Calculated properties

monoclinic Hf2Zr3Ti2N7 [C2/m, no. 12], -3% axial strain in the [001] direction by GGA-PBEsol -> unit-cell parameter a 10.54 Å, unit-cell parameter b 3.169 Å, lattice parameter c 9.153 Å, calculated density 9.007 g/cm3, average distance from each atom to its closest neighbor 2.144 Å, minimum distance from Zr to its nearest neighbors 2.209 Å
monoclinic Sn3SiGe4 [Cm, no. 8], +0.5% equibiaxial strain in (001) by PBE0 (remark: doubtful: the k-mesh, or the interpolation on it, may be too coarse) -> calculated energy gap 0.5 eV
trigonal W4SSe7 [P3m1, no. 156] by DFT-LDA (remark: doubtful: it includes the strain energy of another functional's geometry) -> formation energy -0.6 eV per atom
rhombohedral Hg2SSe [R-3m, no. 166] by GGA-PBE -> elastic constant C33 86.35 GPa, elastic constant C44 16.69 GPa, Poisson's ratio νH in the Hill approximation 0.365, polycrystalline P-wave velocity 3.024 km s⁻¹, transverse wave speed cT in a polycrystalline solid 1.396 km s⁻¹, Debye temperature derived from elastic moduli 164.2 K
CaCO3 [Ama2], at 10 GPa by DFT-LDA -> calculated energy gap 3.9 eV
monoclinic InGa4AlN6 [Cm, no. 8] by SevenNet-l3i5 (machine-learned potential) -> average volume per atom 12 Å3/atom
VO2(B) [C2/m, no. 12] by PET-OMat-S (machine-learned potential) -> average volume per atom 12 Å3/atom; vs experiment: volume 11.42 Å³/atom (diffraction)
hexagonal Mo2S3Se [P-6m2, no. 187] by PBE+D3(BJ) -> average volume per atom 18 Å3/atom
cubic SrSnO3 [Pm-3m] by r²SCAN -> K0 171 GPa
tetragonal CrFeGa2 [P4/mmm, no. 123], +2.4% axial strain in the [110] direction by MACE-MPA-0 (machine-learned potential) -> average volume per atom 14 Å3/atom
hexagonal CuAlS2 [P6_3/mmc, no. 194], lattice parameters set to CuGaS2 values by MS2 -> calculated Eg (direct) 1.933 eV; vs experiment: unstrained CuAlS2 (chalcopyrite, I-42d): band gap 3.49 eV (300 K, direct, electroreflectance)
monoclinic CrPS4 [C2/m, no. 12] by rev-vdW-DF2 -> total magnetic moment per atom 0.5 Bohr magnetons per atom
orthorhombic SnSiO4 [Cmmm, no. 65], -1% axial strain in the [001] direction by GGA-PBE -> unit-cell parameter a 6.357 Å, unit-cell parameter b 6.517 Å, lattice parameter c 2.949 Å, calculated density 5.729 g/cm3, average distance from each atom to its closest neighbor 1.853 Å, minimum distance from O to its nearest neighbors 1.782 Å
NaCl-type YSe, +2.4% equibiaxial strain in (001) by r²SCAN -> calculated energy gap 0.0 eV; vs experiment: unstrained YSe (Fm-3m): band gap 0 eV (a metal, no gap)
tetragonal Na3BrI2 [P4/mmm, no. 123] by GGA-PBEsol -> minimum optical phonon frequency ω_min at the Γ point (imaginary modes negative) -39.87 1/cm, mean clamped-ion dielectric constant 3.676
tetragonal MnSe [I-4m2, no. 119], -1% equibiaxial strain in (110) by HSE -> largest local magnetic moment (spin contribution) 4.322 μ_B
monoclinic Ga3InAs3Sb [Cm, no. 8] by PET-OMat-S+D3(BJ) (machine-learned potential) -> Debye temperature derived from elastic moduli 272.2 K
alpha-quartz GeO2 [P3_221, no. 154] by MS2 -> average volume per atom 14 Å3/atom; vs experiment: volume 13.54 Å³/atom (298 K, diffraction)
orthorhombic SnGeN2 [Ima2, no. 46], -1.5% equibiaxial strain in (001) by PBE0@PBE -> calculated Eg (direct) 2.696 eV
fcc Ir by GFN1-xTB (tight binding) -> modulus of rigidity (Hill average) 107.4 GPa, E_VRH 276.0 GPa, elastic constant C11 351.4 GPa, elastic constant C12 144.6 GPa, elastic constant C44 110.2 GPa; vs experiment: shear modulus 210 GPa (fcc, 293 K), Young's modulus 520 GPa (polycrystal, annealed), C11 600 GPa (single crystal, 294 K), C12 242 GPa (single crystal, 300 K), C44 256 GPa (single crystal, 300 K)
tetragonal Pb2ZrTiO6 [P4/mmm, no. 123] by GGA-PBE (remark: doubtful) -> electron effective mass 0.78 m_e
YLuAl2O6 [P-3m1], +1.6% biaxial strain in the (10-10) plane by GGA-PBE -> average volume per atom 12 Å3/atom
orthorhombic Sr3PbF8 [Cmmm, no. 65] by PET-MAD-S 1.6 (machine-learned potential) -> K0 74 GPa
trigonal YGaP2 [P3m1, no. 156] by r²SCAN+rVV10 (remark: doubtful: the cell is unstable against strain in DFT) -> elastic constant C11 87.53 GPa, elastic constant C12 39.22 GPa, elastic constant C13 48.97 GPa, elastic constant C33 123.4 GPa, elastic constant C44 -9.39 GPa